Crystal; Symmetry; Case; Functional; Remark; Result; measured
ordered Ga0.5Al0.5P0.375As0.625; Pm, #6; -; GFN1-xTB (tight binding); -; volume per atom 22.3 Å^3/atom; -
GaNbC2; P63mc, #186; +1.5% equibiaxial strain in (11-20); WC; doubtful: the gap is so narrow that the bands may be inverted; electron effective mass 0.33 m₀; -
Pb2SnS2Se; I4mm, #107; -; MACE-MPA-0 (machine-learned potential); without LO-TO splitting; maximum zone-center phonon frequency (no LO-TO splitting) 192 cm⁻¹; -
Cs2PdI6; I4/mmm, #139; +1% equibiaxial strain in (001), other strain components zero; r2SCAN meta-GGA; -; calculated direct gap E_g,dir 0.772 eV; -
Bi3MnNbO9; P21, #4; -; PBE+U; -; largest atomic spin magnetic moment 3.080 Bohr magnetons; -
ScInSiGeO7; C2, #5; C2 configuration, 100% heteroatomic pairs; SevenNet-l3i5 (machine-learned potential); -; bulk elastic modulus 139 GPa; -
beta-TaNO; P21/c; -; DFT (PBE); -; electron effective mass 0.84 m₀; -
AlBN2; Cmm2, #35; -; vdW-DF; -; calculated band gap 2.60 eV; -
CdZnSe2; R3m; -; LAK; -; volume per atom 27.0 Å^3/atom; -
Fe2GaN; P21, #4; +1% equibiaxial strain in (010); DFT (PBEsol); -; volume per atom 10.5 Å^3/atom; -
ordered CoGe0.25Si0.75; R3, #146; -1.5% equibiaxial strain in (0001); DFT (PBEsol); -; volume per atom 10.7 Å^3/atom; -
ordered In0.5Ga0.25Al0.25O; P312, #149; -; DFT (PBE); -; energy relative to the P-3m1 ordering -3.683 meV/atom; -
Cu5NiSn2; Pmm2; -; MACE-MPA-0 (machine-learned potential); -; "isotropic shear modulus μ (Hill approximation) 39.52 GPa; polycrystalline Young's modulus (Hill) 106.6 GPa"; -
ordered Ge1.5Si1.5N4; P-6, #174; -; DFT (PBE); -; calculated band gap 3.00 eV; -
antiperovskite Co4N; -; magnetic ordering: ferromagnetic; vdW-DF-cx; -; magnetization M 1.23 μB/atom; -
WSTe; R3m, #160; -; TASK; -; electron effective mass 0.45 m₀; -
27R-SiC; R3m; +1% uniaxial strain along [1-100]; DFT (PBEsol); -; "a 3.102 Å; lattice parameter c 67.98 Å; calculated density 3.194 g/cc; average nearest-neighbor distance ⟨d_NN⟩ 1.889 Å; shortest C–X distance (X in the first shell) 1.888 Å; maximum first-shell C–neighbour separation r_max 1.897 Å"; unstrained SiC (27R, R3m): a = 3.08, c = 68 Å, density = 3.21 g/cm³
ordered HfS1.5Se0.5; P3m1, #156; -; rev-vdW-DF2; -; "calculated density 6.404 g/cc; average nearest-neighbor distance ⟨d_NN⟩ 2.564 Å; a 3.646 Å; lattice parameter c 23.97 Å; ⟨d⟩ from the Hf site to its 6 NNs 2.576 Å"; -
CoNi4Si10; C2/m; -; DFT (PBE); -; calculated band gap 0.00 eV; -
B2 CuZr; -; +1% equibiaxial strain in (111); DFT (PBEsol); doubtful: the average over energy may be far from the value at the Fermi level itself, and can even change the other way; density of states within about 0.2 eV of the Fermi energy 1.381 states/eV per atom; -
ordered Ga0.2Al0.8N; Imm2, #44; -; DFT-LDA; doubtful; orientationally averaged effective hole mass (harmonic average) 0.907 m₀; -
Sn3Si5; P-43m; -2.4% uniaxial strain along [111]; DFT (PBEsol); -; "energy difference ΔE with respect to the unstrained lattice 5.635 meV/atom; tension-positive uniaxial stress -2.987 GPa"; -
Al3PAs2; P3m1; -; PET-OMat-S+D3(BJ) (machine-learned potential); -; volume per atom 21.9 Å^3/atom; -
ordered In0.5Ga0.5As; Aem2, #39; -; DFT (PBEsol); -; energy relative to the Pmn21 ordering -3.052 meV/atom; -
TlGaSeTe; P-6m2, #187; -1.5% equibiaxial strain in (0001); PBE+D3(BJ); -; volume per atom 29.6 Å^3/atom; -
HfSe2; -; two-dimensional crystal; HSE06 hybrid DFT; -; calculated band gap 1.32 eV; -
Li2SrGeS4; I-42m, #121; +1.6% equibiaxial strain in (001); PBE+D3; -; volume per atom 21.4 Å^3/atom; unstrained Li2SrGeS4 (I-42m): volume = 20.73 Å³/atom (293 K, diffraction)
MnP-type CrAs; -; -1.6% equibiaxial strain in (100); DFT (PBE); -; "a 5.725 Å; unit-cell edge length b 3.520 Å; lattice parameter c 6.173 Å; calculated density 6.777 g/cc; average nearest-neighbor distance ⟨d_NN⟩ 2.458 Å; shortest As–X distance (X in the first shell) 2.458 Å"; "CrAs (Pnma): a = 5.652, b = 3.469, c = 6.208 Å (powder X-ray diffraction, on the paper's own axes); unstrained CrAs (B31 (MnP type), Pnma): density = 6.81 g/cm³"
CrSBr; -; two-dimensional crystal, uniaxial ΔL/L_0 = +2.4% along the in-plane direction orthogonal to a shortest lattice vector; PBEsol+U; -; calculated band gap 0.41 eV; -
α-Ge3N4; -; -; DFT (PBEsol); -; electron effective mass 0.25 m₀; -
FeCoNi2; Pmm2, #25; +1.2% equibiaxial strain in (100); DFT (PBEsol); -; volume per atom 10.7 Å^3/atom; -
GeSi2O6; C2, #5; +0.8% strain applied along the [001] axis; DFT (PBEsol); -; electron effective mass 0.53 m₀; -